DFT results

In experiments on BaGa2GeS6 (alloy, R3), the band gap is 3.23 eV. At the HSE06 level, BaGa2GeS6 (space group P1) shows a calculated E_g of 3.76 eV.

At the HSE06 level, CdZnCl4 (space group No. 82) shows a calculated E_g of 5.02 eV.

According to G0W0 with spin-orbit coupling, KLiNb2O6 (space group No. 146) has a calculated E_g of 4.57 eV.

At the HSE06 level, Hg2TaOF4 (space group No. 2) shows a calculated E_g of 1.61 eV.

According to DD-RSH-CAM with spin-orbit coupling, InGaPS (space group No. 164) has a calculated E_g of 1.47 eV.

At the r2SCAN+D4 level, LiAl(CN2)2 (space group No. 60) shows a calculated E_g of 4.00 eV.

At the r2SCAN+rVV10 level, K3NaBe2F8 (space group P-3m1) shows a calculated E_g of 7.99 eV.

At the r2SCAN+rVV10 level, wurtzite-derived Mg2SbN3 shows a calculated E_g of 1.22 eV.

Measurements on Al0.5In0.5P (alloy, F-43m) find a smallest direct gap of 2.69 eV (film, 5 K). According to HSE06, CuPt-ordered InAlP2 (space group No. 160) has a calculated E_g of 2.03 eV.

In experiments on VC0.5 (alloy, orthorhombic, Pbcn), the band gap is 0 eV (a metal, no gap). According to r2SCAN, V2C (space group No. 60) has a calculated E_g of 0.00 eV.

At the r2SCAN level, LiMg2Hg2Al (space group Pmma) shows a calculated E_g of 0.00 eV.

According to DD-r2SCANH with spin-orbit coupling, Ba3(BO3)(PO4) (space group No. 186) has a calculated E_g of 6.63 eV.

According to r2SCAN+rVV10, TcAlSi (space group P4/nmm) has a calculated E_g of 0.73 eV.

At the r2SCAN+rVV10 level, SiBrCl (space group P21/m) shows a calculated E_g of 1.99 eV.

At the HSE06 level, CaIn2Te4 (space group No. 166) shows a calculated E_g of 0.50 eV.

In experiments on MgWO4 (P2/c), the band gap is 4.95 eV (77 K, excitation threshold of thermally stimulated luminescence). At the r2SCAN+U level, wolframite-type MgWO4 (space group No. 13) shows a calculated E_g of 3.95 eV.

Experimentally, NaNO2 (Imm2) has an optical gap of 3.14 eV (293.15 K, optical absorption edge). According to r2SCAN, NaNO2 (space group Imm2) has a calculated E_g of 2.86 eV.

According to DD-r2SCANH, Si15N19 (space group No. 12) has a calculated E_g of 4.26 eV.

According to r2SCAN, Cs2BiReO6 (space group Fm-3m) has a calculated E_g of 2.20 eV.

When TaSbO4 (Pna21) is measured, the band gap is 3.7 eV (powder, diffuse reflectance). According to DD-r2SCANH with spin-orbit coupling, TaSbO4 (space group No. 33) has a calculated E_g of 4.67 eV.

According to r2SCAN, HfIr (space group No. 63) has a calculated E_g of 0.00 eV.

According to DD-r2SCANH with spin-orbit coupling, CsC2O2 (space group C2/m) has a calculated E_g of 6.16 eV.

According to GW (G0W0@r2SCAN), NaIn2AlTe4 (space group No. 23) (start: r²SCAN) has a calculated E_g of 2.10 eV.

According to DD-RSH-CAM with spin-orbit coupling, GaSi3P (space group No. 31) has a calculated E_g of 1.36 eV.